Computed values

We ran vdW-DF-cx on Zn2HgCdSe4 (space group No. 156) and found that its computed widest gap near the Fermi level is 0.280 eV and its computed gap between filled and empty levels is 0.280 eV.
When the (111) surface of IrSi2 (space group No. 225) (16.4 Å thick) is calculated with r2SCAN, the mean distance to the nearest neighbour is 2.434 Å, the distance between the film's outermost nuclei is 14.42 Å and the shortest distance between two atoms is 2.413 Å.
When In at a substitutional site (In_Ag) in hcp silver (space group No. 194) (4.17% In-doped) is calculated with PBE, the lattice constant a is 2.938 Å, the lattice constant c is 4.834 Å, the mean distance from the doped site to its 12 nearest neighbours is 2.966 Å and the change in volume per atom is 0.967 %.
We ran r2SCAN on MoW2N3 (space group No. 187) and found that its computed band gap is 0.00 eV.
When a sheet of 2H-molybdenum ditelluride (space group No. 194) (N = 2 layers) is calculated with r2SCAN, the electron affinity is 3.89 eV. Experimentally, MoTe2 (P63/mmc) has an electron affinity of 4.14 eV (film, 5.6 nm, UPS valence edge combined with the Tauc gap).
When InGaAlAs3 (space group P3m1) is calculated with LDA, the volume is 23.9 Å³ per atom.
When the (11-20) surface of InAl2P2As (space group P3m1) (4.0 Å film) is calculated with PBEsol, the surface energy is 0.66 J/m².
When the (11-20) surface of Ge2STe (space group R3m) (8.0 Å film) is calculated with PBEsol, the ionization potential is 4.83 eV.
We ran PET-OMAD-S (machine-learned potential) on Bi2Sb2Te3S3 (space group Cm) (remark: doubtful: it includes the strain energy of another functional's geometry) and found that its energy of mixing from BiSbTe3 and BiSbS3 in the R3m structure is 32.69 meV/atom.
We ran r2SCAN+D3(BJ) on GaInO3 (space group No. 155) and found that its energy of formation is -1.95 eV per atom.
We ran PBEsol on hcp Ru (space group P63/mmc) and found that its lattice constant a is 2.689 Å, its lattice constant c is 4.249 Å, its density is 12.62 g/cm³, its mean distance to the nearest neighbour is 2.631 Å and its shortest distance between two atoms is 2.631 Å. Experimentally, it has a = 2.7, c = 4.28 Å (hcp, 298 K) and a density of 12.36 g/cm³ (hcp, 293 K, X-ray diffraction).
When the (110) surface of SnSeS (space group No. 74) (8.1 Å thick) is calculated with PBE, the ionization potential is 5.83 eV.